When a sheet of 1T-PtSe2 (P-3m1) (1 layer) is calculated with PBE+D3(BJ), the theoretical band gap is 1.32 eV. Experimentally, PtSe2 (1T monolayer, P-3m1) has a band gap of 2.0 eV (monolayer, film, 77 K, scanning tunnelling spectroscopy).
When a neutral Ga vacancy in a sheet of InGaSe2 (48-atom cell, from the pure elements) is calculated with r2SCAN+D3(BJ)-ATM (remark: doubtful: it includes the strain energy of another functional's geometry), the defect formation energy is 2.57 eV.
We ran GGA-PBEsol on a neutral vacancy on the tin sublattice (next to 4 S and 2 Se) in a sheet of SnSSe (vs. pure elements, 27 atoms/cell) and found that its defect formation energy is 3.38 eV.
We ran PET-OMat-S (machine-learned potential) on a sheet of HfTiS2Se2 (Pm) (1 layer) (remark: doubtful: it includes the strain energy of another functional's geometry) and found that its energy of formation is -1.32 eV per atom.
When Ga₂AsBi (#160) is calculated with DFT-LDA, the lattice constant a is 4.189 Å, the lattice constant c is 20.70 Å, the density is 6.703 g/cm³, the mean distance to the nearest neighbour is 2.503 Å and the shortest distance between two atoms is 2.426 Å.
When a (010)-oriented surface of NbTa₂HfO₈ (#44) (slab thickness = 7.0 Å) is calculated with r²SCAN, the density of states within about 0.2 eV of the Fermi level is 0.307 states/eV per atom.
We ran rSCAN on an ultrathin sheet of CdCl₂ (#166) (2-layer slab) and found that its ionization potential is 8.43 eV.
We ran GGA-PBEsol on a (100)-cut slab of CoMnF₄ (approximately 10 Å in thickness, {110}-oriented in the parent tetragonal frame, chlorine in place of the outermost fluorine) and found that its net moment is 1.29 μB per atom.
We ran r2SCAN+D3(BJ) on a (010)-oriented surface of NbVO₄ (#14) (slab thickness = 7.1 Å) and found that its density of states within about 0.2 eV of the Fermi level is 0.284 states/eV per atom, its spin polarisation near the Fermi level is 93.76 % and its largest spin moment on one atom is 1.538 μB.
When Al₂In₂Sr (#44) is calculated with PET-OMat-S (machine-learned potential), the energy of formation is -0.23 eV per atom.
When Li₂NaSb (#186) is calculated with DFT-LDA (remark: doubtful), the static permittivity is 12.2.
We ran GGA-PBE on a (001)-oriented surface of anatase HfO₂ (#141) (slab thickness = 13.2 Å) and found that its electron affinity is 2.29 eV. As measured, HfO2 (phase not stated) has an electron affinity of 2.5 eV.
We ran r2SCAN+D3(BJ) on TiHf₃S₈ (#10) and found that its lattice constant a is 5.819 Å, its lattice constant b is 7.144 Å and its lattice constant c is 6.181 Å.
We ran GGA-PBEsol on PdNi₃GeSi₃ (#6) and found that its mean distance from Ni to its 10 nearest neighbours is 2.519 Å and its mean distance from Pd to its 10 nearest neighbours is 2.585 Å.
We ran r²SCAN on Mg2Si (Fm-3m) and found that its theoretical band gap is 0.44 eV. Measurements on it find a band gap of 0.79 eV.
We ran GGA-PBE on a neutral Mo vacancy in ZrMoTe8 (P422) (40-atom cell) and found that its density of states within about 0.4 eV of the Fermi level is 0.427 states/eV per atom.
We ran GGA-PBEsol on Si2GeC (P-4m2) (remark: doubtful: the cell and its end members may not have kept one structure) and found that its energy of mixing from SiGe and SiC in the F-43m structure is 410.0 meV/atom.
We ran r²SCAN on a substitutional aluminum impurity at the zinc site in zinc-blende ZnTe (1 out of 16) and found that its theoretical widest gap near the Fermi level is 1.714 eV and its theoretical gap between filled and empty levels is 0.000 eV. Experimentally, undoped ZnTe (cubic, F-43m) has a band gap of 2.26 eV (300 K).
When a substitutional niobium impurity at the molybdenum site (next to 6 S) in MoSSe (#187) (1 out of 8) is calculated with vdW-DF-cx (remark: doubtful: it includes the strain energy of another functional's geometry), the substitution energy is -0.85 eV.
We ran GGA-PBE on a (001)-oriented surface of SnF₂ (#92) (slab thickness = 6.4 Å) and found that its mean distance to the nearest neighbour is 2.169 Å, its distance between the film's outermost nuclei is 3.922 Å and its shortest distance between two atoms is 2.110 Å.
We ran r2SCAN+SOC on Al₄CuW (#67) and found that its density of states within about 0.4 eV of the Fermi level is 0.398 states/eV per atom.
When a (112̄0)-oriented surface of InTlS₂-II (slab thickness = 7.7 Å) is calculated with r²SCAN, the ionization potential is 5.72 eV.
When a neutral vacancy on the lithium sublattice (site 1 of 2) in NbTaLi₂O₆ (#146) (vs. pure elements, 40 atoms/cell) is calculated with PET-OMat-S (machine-learned potential), the defect formation energy is 4.14 eV.
When a (100)-oriented surface of beta-GaInO₃ (slab thickness = 6.4 Å) is calculated with HSE06@PBE (remark: doubtful: differences from other cells or methods may come from unequal k-meshes, smearings or other settings), the theoretical band gap is 3.56 eV. Experiment gives bulk GaInO3 (β-Ga2O3 type, C2/m) a band gap of 3.3 eV (approximate).